Li3N (space group P6/mmm), +3% biaxial strain in the (10-10) plane, other dimensions held by GGA-PBEsol (remark: doubtful) => εs 11.3; vs measured: unstrained Li3N (P6/mmm): static permittivity = 6 (along c, infrared reflectivity)
2H-CuInO2 by GGA-PBEsol (remark: doubtful) => εs 8.7
Al3AsP2 (space group P3m1, #156) by DFT-LDA => εs 10.8
SSeW (space group P-6m2, #187), (0001) biaxial strain, ε = -1% by PBE+D3(BJ) (remark: doubtful) => εs 12.7
NiAs-type MgTe (space group P63/mmc, #194), (10-10) biaxial strain, ε = +1% by GGA-PBEsol => εs 19.7; vs measured: unstrained MgTe (β, wurtzite, P63mc): static permittivity = 6.1
tetragonal OSZr, -1% strain applied along the [110] axis by GGA-PBEsol (remark: doubtful) => εs 21.2
AlN4ScY2 (space group R-3m, #166) by GGA-PBE => εs 52.9
Cl5K4Na (space group I4/m, #87), at p = 2 GPa by GGA-PBE => εs 5.9
AlGaN2 (space group P3m1, #156) by GGA-PBE => εs 9.7
Al3As2Sb (space group Imm2, #44), +2.4% strain along [100], no Poisson relaxation by GGA-PBEsol (remark: doubtful) => εs 12.7
LiO3Sb (space group R-3, #148), at the lattice parameters of LiBiO3 by r²SCAN => εs 13.1
MoS2Se2W (space group Cm, #8), +1.6% strain applied along the [010] axis by PBE+D3(BJ) => εs 13.5
GaN2Sc (space group R-3m, #166), at the lattice parameters of ScAlN2 by GGA-PBEsol => εs 36.0
c-BN, (111) biaxial strain, ε = -1.5% by GGA-PBE => εs 6.8; vs measured: unstrained BN (F-43m): static permittivity = 7.1 (300 K, infrared reflectivity)
HfO6Sr2Ti (space group I4/m, #87) by GGA-PBE => εs 75.4; vs measured: SrHf0.5Ti0.5O3 (alloy): static permittivity = 62.8 (epitaxial film, grown at 750 °C)
CdMg2S4Zn (space group I-42m, #121) by GGA-PBE => εs 8.1
MgO2Zn (space group P3m1, #156), at p = 15 GPa by r²SCAN => εs 6.4
MgO6Sr2W (space group I4/m, #87), (001) in-plane biaxial strain of -3%, no out-of-plane cell relaxation by GGA-PBE => εs 17.8
2H-WSe2 (space group P63/mmc), at 6 GPa by PBE+D3(BJ) => εs 14.8; vs measured: WSe2 (P63/mmc) at ambient pressure: static permittivity = 9 (along c)
4H-SeZn, (0001) biaxial strain, ε = +2.4% by GGA-PBEsol (remark: doubtful) => εs 10.7; vs measured: unstrained SeZn (F-43m): static permittivity = 9.1 (clamped)
elpasolite Cl6Cs2LaLi, sheared by +2.25% between the [001] and [110] axes by r²SCAN => εs 10.0
GeO4Ti (space group Cmmm, #65) by GGA-PBEsol (remark: doubtful) => εs 65.5
F2HIn (space group P4/mmm, #123), (001) biaxial strain, ε = +3% by GGA-PBEsol => εs 11.3
O4SiSn (space group F-43m, #216), at the lattice parameters of TiSiO4 by GGA-PBEsol => εs 4.9